{"formula": "orthorhombic La4Ni3O10", "sg": "#64", "xc": "r2SCAN+rVV10", "net magnetization [μB/atom]": 0.24}
{"formula": "Al1 N3 Ti4", "sg": "#194", "xc": "vdW-DF-cx", "average volume per atom [Å³ per atom]": 11.1, "observed": "volume 11.33 Å³/atom (diffraction)"}
{"formula": "2H-WSe2", "sg": "#194", "xc": "revPBE", "remark": "it relaxed far from the starting structure", "lattice constant a [angstrom]": 3.340, "cell parameter along the c axis [angstrom]": 19.239, "observed": "a = 3.3 Å"}
{"formula": "h-YInO3", "xc": "HSE06+D3", "static k value": 12.0, "observed": "static permittivity 10 (hexagonal, 298 K, impedance analysis)"}